Computed values

1. Tb3Fe5O12 garnet: PBE+U formation enthalpy -2.52 eV per atom
2. KH (Fm-3m): PET-OMATPES (a learned potential that was trained on r2SCAN), at its own relaxed structure and not DFT's formation enthalpy -0.34 eV per atom; vs measured: formation enthalpy -57.79 kJ/mol, or -0.2995 eV/atom (298 K)
3. Ba3Er2P4S16 (Pbcn): MS2 formation enthalpy -1.30 eV per atom
4. spinel Na2MoO4: DFT (PBE) formation enthalpy -2.08 eV per atom; vs measured: formation enthalpy -1466 kJ/mol, or -2.171 eV/atom (powder, 298.15 K, solution calorimetry in NaOH solution)
5. Fe2VSn (Fm-3m): r2SCAN meta-GGA formation enthalpy 0.04 eV per atom
6. D024 TiPd3 (P6_3/mmc): PET-MAD (a learned potential that was trained on r2SCAN), at its own relaxed structure and not DFT's formation enthalpy -0.67 eV per atom; vs measured: formation enthalpy -260 kJ/mol, or -0.6737 eV/atom (powder, direct synthesis calorimetry)
7. Heusler Pd2TiSn (Fm-3m): PET-OMat (a learned potential that was trained on PBE), at its own relaxed structure and not DFT's formation enthalpy -0.61 eV per atom
8. 1T-SnSe2: r2SCAN0 formation enthalpy -0.43 eV per atom; vs measured: formation enthalpy -121.34 kJ/mol